First-principles data

Within MACE-MPA-0 (machine-learned potential), rhombohedral BiFeO3 in R3c (-2% biaxial strain in the (0001) plane) (remark: without LO-TO splitting) is found to have a top zone-centre optical mode of 515 cm-1. Experiment gives unstrained BiFeO3 (rhombohedral R3c) a highest zone-centre phonon of 525 cm⁻¹ (bulk sample, E mode, Raman spectroscopy).

BeCd2S2Se in Imm2 was studied in DFT-PBEsol, where its formation energy equals -0.67 eV atom⁻¹.

B2 PdAl in Pm-3m was studied in SG4, where its volume equals 14.1 Å3/atom.

Cu2ZnGeTe4 in I-42m was studied in rSCAN (remark: doubtful: it includes the strain energy of another functional's geometry), where its formation energy equals -0.23 eV atom⁻¹.

Within DFT-PBEsol, orthorhombic In₂Ga₂AlAs₅ in Imm2 (remark: without LO-TO splitting) is found to have a top zone-centre optical mode of 341 cm-1.

triclinic BaAg₂GeSSe₃ in P1 was studied in DFT-HSE06, where its volume equals 26.5 Å3/atom.

monoclinic ZrNb₄ in C2/m was studied in WC, where its density of states within about 0.2 eV of the Fermi energy equals 1.611 states/eV per atom.

Within DFT-HSE06, trigonal BaSnWO₆ in P312 (at the lattice parameters of BaPtWO₆) is found to have a calculated smallest valence-to-conduction band gap at the same k-point of 4.266 eV.

Within HSE12, Bi2Te2SeS in P-1 (on the lattice of Sb2Te2SeS) is found to have a calculated E_gap of 0.00 eV.

Within MACE-MPA-0 (machine-learned potential), Ag3Cd2BiO6 in C2/m (-3% biaxial strain in the (010) plane) is found to have a lowest optical phonon frequency at Γ (imaginary shown as negative) of 28.30 cm-1.

GaAlTeS in P3m1 was studied in r2SCAN+D3(BJ), where its lattice constant a equals 3.836 angstrom, its c lattice constant equals 8.141 angstrom, its mass density equals 4.104 g/cm^3, its mean NN distance equals 2.457 angstrom, its shortest S–neighbor distance in the first coordination shell equals 2.384 angstrom and its longest S–neighbour distance in the first coordination sphere equals 2.384 angstrom.

Within DFT-PBEsol, monoclinic ordered AuTe₀.₅S₁.₅ in Cc is found to have a lowest optical phonon frequency at Γ (imaginary shown as negative) of 32.12 cm-1.

orthorhombic ordered In₀.₂Al₀.₈N in Imm2 (-2% equibiaxial strain in (001)) was studied in DFT-r2SCAN, where its ΔE vs. the undeformed cell equals 8.242 meV atom⁻¹ and its ⟨σ_∥⟩ (tension positive) equals -5.826 GPa.

orthorhombic ordered Sr₀.₇₅Ba₀.₂₅S in Cmmm was studied in DFT-PBEsol, where its low-frequency dielectric constant equals 12.5.

Within DFT-r2SCAN, orthorhombic Li₃TaSe₂Te₂ in Cmm2 (ε_[010] = +1.5%, uniaxial) (remark: without LO-TO splitting) is found to have a top zone-centre optical mode of 377 cm-1.

InAl3As2Sb2 in R3m was studied in optB88-vdW, where its volume equals 28.2 Å3/atom.

Within DFT-HSE06, rhombohedral ScZn₃GaO₆ in R3m is found to have a calculated smallest valence-to-conduction band gap at the same k-point of 3.389 eV and a hole effective mass (harmonic mean over directions) of 1.150 m_0.

trigonal CdZnSeTe in P3m1 (-3% equibiaxial strain in (0001)) was studied in Stillinger-Weber (force field), where its ΔE vs. the undeformed cell equals 17.09 meV atom⁻¹ and its ⟨σ_∥⟩ (tension positive) equals -3.577 GPa.

Within DD-r2SCANH, LaNbO4 in P2/c (on the lattice of LuNbO4) is found to have a calculated smallest valence-to-conduction band gap at the same k-point of 6.119 eV. When LaNbO4 (C2/c) is measured, the optical gap is 4.35 eV (from a fit that allows for excitons, at an unstated temperature, by diffuse reflectance, on a powder).

K2PtF6 in Fm-3m was studied in vdW-DF2, where its stiffness matrix element C44 equals 11.05 GPa, its Poisson's ratio (Hill) equals 0.324, its longitudinal sound speed in the polycrystalline material equals 3.168 km/s, its transverse sound velocity v_t of the polycrystalline aggregate equals 1.617 km/s and its Debye temperature from elastic constants equals 211.7 K.

Within SevenNet-0 (machine-learned potential), monoclinic CsTlIn₂Cl₄ in P2/m is found to have a bulk modulus K of 22 GPa.

Within MN15, trigonal MgCdHg₄Te₆ in P3m1 (+1% equibiaxial strain in (0001)) is found to have a calculated smallest valence-to-conduction band gap at the same k-point of 1.126 eV.

Within DFT-HSE06, tetragonal SrTiO3 in I4/mcm is found to have a calculated smallest valence-to-conduction band gap at the same k-point of 3.386 eV. In experiments on SrTiO3 (I4/mcm), the band gap is 3.26 eV (perovskite, single crystal, 3 K, optical absorption).

Within HISS, MgSc2SiN4 in I-42m (on the lattice of MgGa2SiN4) is found to have a calculated smallest valence-to-conduction band gap at the same k-point of 4.855 eV.